Simulation summary

compound  space group  case  functional  result  expt.
ZrI3  Pmmn, #59  -  LAK  mean atomic volume 41.6 Å3/atom  ZrI3 (P63/mcm): volume 37.78 Å³/atom (diffraction)
La2ZrS5  Pnma, #62  on the r2SCAN structure  r²SCANh  calculated band gap 1.96 eV  -